Calculated properties

InSc3AlN5 (No. 160) | DFT (PBE) | mass density 5.127 g/cm^3 | average nearest-neighbour interatomic distance 2.220 Å | lattice constant a 3.178 Å | c-axis lattice parameter 38.51 Å | avg. NN distance at the In site (6 neighbors) 2.311 Å
MnPtPd2Fe4 (No. 47) | DFT (PBE) | net magnetic moment μ 2.00 μB/atom
SiO2 (No. 15) | DFT (PBE) | cell volume per atom 15.5 Å³/atom [experiment: volume 17.22 Å³/atom (diffraction)]
VSnPtSe6 (P3m1) | HSEsol | net magnetic moment μ 0.15 μB/atom
Li2FeCo3O8 (No. 160) | PET-OMat-S (machine-learned potential) | cell volume per atom 9.6 Å³/atom
Pb2BiTaO6 (Amm2), -2.25% biaxial strain in the (001) plane, other dimensions held | DFT (PBE) | calculated minimum direct band gap 1.654 eV
antifluorite Na2O | HSE06@PBE | calculated minimum direct band gap 3.366 eV
cubic BaTiO3 (No. 221), uniaxial [111] strain of +1.5% | PET-OMAD-S (machine-learned potential) | cell volume per atom 12.7 Å³/atom [experiment: unstrained BaTiO3 (Pm-3m): volume 12.87 Å³/atom (diffraction)]
BaPbAl4Te8 (No. 89), under biaxial strain of +1.5% in the (001) plane | DFT (PBE) | lattice constant a 8.592 Å | c-axis lattice parameter 6.707 Å | mass density 4.941 g/cm^3 | average nearest-neighbour interatomic distance 2.788 Å | shortest Al–X distance (X in the first shell) 2.650 Å | maximum first-shell bond length around aluminum 2.669 Å
TaNb3P4 (No. 65) | PET-OMat-S (machine-learned potential) | cell volume per atom 16.4 Å³/atom
TaNbO5 (No. 25) | hybrid DFT (HSE06) | calculated bandgap 3.28 eV
SnGa (Aem2) | DFT (PBE) | calculated bandgap 0.00 eV
Ba2ScNbO6 (P4/mmm) | PBE0 | calculated minimum direct band gap 2.643 eV
CdPbSeTe (No. 25) | PW91 | calculated minimum direct band gap 1.298 eV
Ti2MoIrSi4 (No. 6) | PET-MAD-S 1.6 (machine-learned potential) (remark: without LO-TO splitting) | highest-frequency Γ mode without LO–TO splitting 470 cm^-1
PtNi3Ge2Si2 (No. 6) | DFT-LDA | DOS within ~0.2 eV of EF 0.297 states/eV per atom
cubic perovskite PbTiO3, optimized from Pm-3m input geometry | DFT-LDA (remark: doubtful: it includes the strain energy of another functional's geometry) | relative energy E_rel (reference: P4mm structure) 11.52 meV per atom
Co3Fe (P-3m1) | EAM (force field) | cell volume per atom 11.2 Å³/atom
Al5AsSb4 (R3m), +1% biaxial strain in the (0001) plane | PET-OMat-S (machine-learned potential) | ΔE vs. the undeformed cell 1.987 meV per atom | average in-plane normal stress (+ tensile, − compressive) 1.089 GPa
BiSb3Se4Te2 (No. 6), (001) biaxial strain, ε∥ = +3%, ε⊥ = 0 | PBE+D3 | effective mass of electrons 0.14 m₀
Cs3Rb2Cl5 (No. 123) | DFT (PBE) (remark: doubtful) | direction-averaged hole mass mh (harmonic mean) 1.790 m₀
ScFe5Sn2C2 (No. 139) | PET-OMat-S (machine-learned potential) (remark: not the ground state) | minimum optical phonon frequency ω_min at the Γ point (imaginary modes negative) -58.49 cm^-1
IrAgCuIn (No. 47) | DFT (r2SCAN) | DOS within ~0.2 eV of EF 0.257 states/eV per atom | avg. Fermi velocity vF 7.205 10⁵ m/s
TiTa2V5C4 (P3m1), -3% biaxial strain in the (0001) plane | DFT (PBEsol) | calculated bandgap 0.00 eV
Ga3Al2Sb5 (No. 160), uniaxial [1-100] strain of -1.5% | DFT-LDA | ΔE vs. the undeformed cell 1.730 meV per atom | uniaxial stress (tension positive) -1.324 GPa
AuFeTe2 (No. 8), uniaxial [100] strain of +1.5% | DFT (PBEsol) | maximum first-shell bond length around iron 2.552 Å | average transverse strain -0.615 %
K3Sb2Cl9 (No. 150) | PBE0@PBE | calculated bandgap 3.76 eV
body-centered cubic Au | DFT (PBE) | DOS within ~0.2 eV of EF 0.292 states/eV per atom | avg. Fermi velocity vF 13.73 10⁵ m/s | C11 130.0 GPa | C12 139.4 GPa | C44 53.81 GPa
Sr2TiN2I2 (No. 139), pressure: 10 GPa | DFT (PBEsol) (remark: doubtful: the gap is so narrow that the bands may be inverted) | effective mass of electrons 0.53 m₀
Sc3InN4 (No. 166) | DFT (r2SCAN) | G_VRH 137.2 GPa | E_VRH 336.3 GPa | C11 414.3 GPa | C12 107.2 GPa | C13 96.79 GPa
MgCdZn2O4 (P3m1) | DFT (PBEsol) | calculated bandgap 0.39 eV
GeSi2O6 (No. 5), uniaxial [100] strain of +1% | rigid-ion Morse (force field) | ΔE vs. the undeformed cell 0.242 meV per atom | uniaxial stress (tension positive) 0.571 GPa